Computed values

crystal  symmetry  system  theory  remark  result  expt.
Ga3Al2P3Sb2  #160  -  PET-OMat-S (machine-learned potential)  -  isotropic shear modulus μ (Hill approximation) 33.75 GPa; Hill-averaged Young's modulus 85.16 GPa; C11 106.0 GPa; C12 34.04 GPa; C13 32.96 GPa; C33 124.9 GPa  -
LiPbGe  P63/mmc  -  PBE  -  theoretical energy gap 0.00 eV  -
WVC2  #25  +2.4% shear strain between [001] and [100]  SCAN  -  theoretical energy gap 0.00 eV  -
TaNbN2  #8  -  PBE  -  mean atomic volume 10.9 A^3/atom  -
hexagonal Rb3Sb  -  -4.5% uniaxial strain along [1-100]  PBE  -  energy relative to the unstrained structure 5.075 meV atom⁻¹; σ (uniaxial, tension positive) -0.734 GPa  -
NaLiMn2S4  #6  -1.5% biaxial strain in the (001) plane  PBE  -  net spin moment 1.00 Bohr magnetons per atom  -
B1 LaSb  -  +0.5% biaxial strain in the (001) plane  r2SCAN  -  energy relative to the unstrained structure 0.774 meV atom⁻¹; average in-plane normal stress (+ tensile, − compressive) 0.697 GPa  -
CdRuP2  #160  -  PET-MAD-S 1.6 (machine-learned potential)  -  C11 122.9 GPa; C12 112.5 GPa; C13 54.47 GPa; C33 145.7 GPa; C44 1.86 GPa  -
K2TaNbO6  P4/mmm  +3.6% shear strain between [100] and [001]  PET-OMat-S (machine-learned potential)  -  energy relative to the unstrained structure 4.925 meV atom⁻¹; shear stress component 3.321 GPa  -
CuNi3Sn2Bi  #8  -2% uniaxial strain along [001]  PBEsol  -  mean atomic volume 16.7 A^3/atom  -
CoPtSi2  #4  -2% biaxial strain in the (001) plane  PBE  -  near-Fermi-level density of states (DOS, window half-width ≈ 0.2 eV) 0.392 states/eV per atom; energy relative to the unstrained structure 3.885 meV atom⁻¹; average in-plane normal stress (+ tensile, − compressive) -2.491 GPa  -
Cu3FeSb2  P4mm  -  MACE-MPA-0 (machine-learned potential)  -  mean atomic volume 16.0 A^3/atom  -
ScInN2  #166  -1% biaxial strain in the (10-10) plane  MACE-MPA-0 (machine-learned potential)  -  wavenumber of the lowest-lying optical phonon at the Brillouin zone centre (negative if imaginary) 97.92 cm^-1  -
WAsBr  -  sheet, +2% biaxial strain in its plane  BLYP  doubtful  IP 5.37 eV  -
Li4CaHgSn2  #166  -  vdW-DF-cx  -  near-Fermi-level density of states (DOS, window half-width ≈ 0.2 eV) 0.326 states/eV per atom  -
GeSi7  #8  -  GFN1-xTB (tight binding)  without LO-TO splitting  ω_max(Γ) 442 cm^-1  -
SiC  #194  -  r2SCAN  -  mean atomic volume 8.3 A^3/atom  SiC (R3m): volume = 10.33 Å³/atom (diffraction)
HfZr3C4  #123  -0.5% biaxial strain in the (001) plane  PET-MAD-S 1.6 (machine-learned potential)  -  mean atomic volume 12.9 A^3/atom  -
Fe5CoNi2B8  #6  -2% uniaxial strain along [100]  PBEsol  -  mean atomic volume 7.6 A^3/atom  -
BiSc3SeTe5  -  sheet  LDA  doubtful  EA 4.50 eV  -
WTiSi4  Cmme  -  PBE  -  E_f -0.39 eV atom⁻¹  -
MoReTe4  #164  -  PBE+D3(BJ)  -  net spin moment 0.10 Bohr magnetons per atom  -
Nd3NiGa10  #47  -  PBE  -  mean atomic volume 20.1 A^3/atom  -
ThFe2  #227  no spin  WC  -  near-Fermi-level density of states (DOS, window half-width ≈ 0.2 eV) 1.871 states/eV per atom  -